According to RPBE, Sn1 Y1 in No. 63 (compare: elements) has a GGA-RPBE atomic volume of 28.49 Å³ per atom and a RPBE enthalpy of formation ΔHf at 0 K of -0.723 eV/atom.
According to RPBE, B1 Li3 N2 in No. 14 (compare: elements) has a GGA-RPBE atomic volume of 9.88 Å³ per atom and a RPBE enthalpy of formation ΔHf at 0 K of -0.744 eV/atom. Measurements on B1 Li3 N2 (P42/mnm) find a volume of 9.45 Å³/atom (diffraction). Measurements on B1 Li3 N2 (phase not stated) find a formation enthalpy of -534.5 kJ/mol, or -0.9233 eV/atom (298 K, oxide melt solution calorimetry).
According to RPBE, Cs1 Mn1 Te2 in No. 119 (compare: mixture) has a GGA-RPBE atomic volume of 40.87 Å³ per atom, a RPBE enthalpy of formation ΔHf at 0 K of -0.518 eV/atom and a maximum local magnetic moment (RPBE) of 3.99 μB.
According to RPBE, Os2 Re1 Ta2 Zr1 in No. 123 (compare: mixture) has a GGA-RPBE atomic volume of 16.97 Å³ per atom and a RPBE enthalpy of formation ΔHf at 0 K of -0.405 eV/atom.
According to RPBE, GdPtSn in F-43m (compare: structure) has a GGA-RPBE atomic volume of 25.77 Å³ per atom, a RPBE enthalpy of formation ΔHf at 0 K of -0.969 eV/atom and a maximum local magnetic moment (RPBE) of 7.03 μB.
At the RPBE level, F2 I1 K1 Pb1 in No. 107 (compare: structure) shows a GGA-RPBE atomic volume of 28.16 Å³ per atom and a RPBE enthalpy of formation ΔHf at 0 K of -1.983 eV/atom.
According to RPBE, Se3 Sr1 Zr1 in No. 62 (compare: elements) has a GGA-RPBE atomic volume of 27.57 Å³ per atom and a RPBE enthalpy of formation ΔHf at 0 K of -1.538 eV/atom.
At the RPBE level, Ba1 O6 Sr1 Zr2 in No. 44 (compare: mixture) shows a GGA-RPBE atomic volume of 15.00 Å³ per atom and a RPBE enthalpy of formation ΔHf at 0 K of -3.092 eV/atom.
According to RPBE, B1 Ga1 Mg1 O4 in No. 82 (compare: elements) has a GGA-RPBE atomic volume of 11.19 Å³ per atom and a RPBE enthalpy of formation ΔHf at 0 K of -2.170 eV/atom.
According to RPBE, Cu1 Lu1 Te2 in No. 156 (compare: mixture) has a GGA-RPBE atomic volume of 28.94 Å³ per atom and a RPBE enthalpy of formation ΔHf at 0 K of -0.804 eV/atom.
At the RPBE level, Li1 O4 Rh1 Si1 in No. 74 (compare: mixture) shows a GGA-RPBE atomic volume of 10.18 Å³ per atom and a RPBE enthalpy of formation ΔHf at 0 K of -1.728 eV/atom.
At the RPBE level, B4 Re1 Tc1 in No. 59 (compare: mixture) shows a GGA-RPBE atomic volume of 9.22 Å³ per atom and a RPBE enthalpy of formation ΔHf at 0 K of -0.437 eV/atom.
According to RPBE, shandite-type Ni3Pb2Se2 in No. 166 (compare: mixture) has a GGA-RPBE atomic volume of 20.36 Å³ per atom, a RPBE enthalpy of formation ΔHf at 0 K of -0.203 eV/atom and a maximum local magnetic moment (RPBE) of 0.00 μB. When it is measured, the volume is 18.59 Å³/atom (diffraction).
According to RPBE, Ca2 O7 Sr1 Zr2 in No. 36 (compare: mixture) has a GGA-RPBE atomic volume of 14.57 Å³ per atom and a RPBE enthalpy of formation ΔHf at 0 K of -3.046 eV/atom.
At the RPBE level, epsilon-ZrH2 (compare: elements) shows a GGA-RPBE atomic volume of 9.35 Å³ per atom and a RPBE enthalpy of formation ΔHf at 0 K of -0.479 eV/atom. When it is measured, the volume is 9.09 Å³/atom (diffraction) and the formation enthalpy is -166.1 kJ/mol (298 K, solution calorimetry in HF).
According to RPBE, AlB2-type TaB2 (compare: elements) has a GGA-RPBE atomic volume of 9.35 Å³ per atom and a RPBE enthalpy of formation ΔHf at 0 K of -0.634 eV/atom. Experimentally, it has a volume of 8.93 Å³/atom (diffraction) and a formation enthalpy of -189 kJ/mol, or -0.652 eV per atom (at 298 K, by fluorine bomb calorimetry).
At the RPBE level, purple plague (AuAl2) in Fm-3m (compare: elements) shows a GGA-RPBE atomic volume of 18.91 Å³ per atom and a RPBE enthalpy of formation ΔHf at 0 K of -0.417 eV/atom. In experiments on AuAl2 (Fm-3m), the volume is 18.00 Å³/atom (diffraction) and the formation enthalpy is -30.2 kcal/mol (298 K).
According to RPBE, LiLu5Ti2O12 in P21/c (compare: mixture) has a GGA-RPBE atomic volume of 12.11 Å³ per atom and a RPBE enthalpy of formation ΔHf at 0 K of -3.063 eV/atom.
At the RPBE level, orthorhombic KClO4 (compare: mixture) shows a GGA-RPBE atomic volume of 18.57 Å³ per atom and a RPBE enthalpy of formation ΔHf at 0 K of -0.500 eV/atom. Experiment gives it a volume of 14.80 Å³/atom (120 K, diffraction) and a formation enthalpy of -432.75 kJ/mol (298 K).
According to RPBE, AcAuN in C2/m (compare: mixture) has a GGA-RPBE atomic volume of 23.42 Å³ per atom and a RPBE enthalpy of formation ΔHf at 0 K of -0.646 eV/atom.
At the RPBE level, B2 C1 V2 in No. 166 (compare: mixture) shows a GGA-RPBE atomic volume of 8.50 Å³ per atom and a RPBE enthalpy of formation ΔHf at 0 K of -0.555 eV/atom.
At the RPBE level, PtBe5 in F-43m (compare: elements) shows a GGA-RPBE atomic volume of 9.08 Å³ per atom and a RPBE enthalpy of formation ΔHf at 0 K of -0.452 eV/atom.
At the RPBE level, Ba1 Cu2 Sn2 in No. 12 (compare: mixture) shows a GGA-RPBE atomic volume of 25.77 Å³ per atom and a RPBE enthalpy of formation ΔHf at 0 K of -0.330 eV/atom.
At the RPBE level, Hf9S in P-6m2 (compare: mixture) shows a GGA-RPBE atomic volume of 22.26 Å³ per atom and a RPBE enthalpy of formation ΔHf at 0 K of -0.261 eV/atom.
At the RPBE level, Pt2 Si1 Sn1 in No. 59 (compare: mixture) shows a GGA-RPBE atomic volume of 18.76 Å³ per atom and a RPBE enthalpy of formation ΔHf at 0 K of -0.571 eV/atom.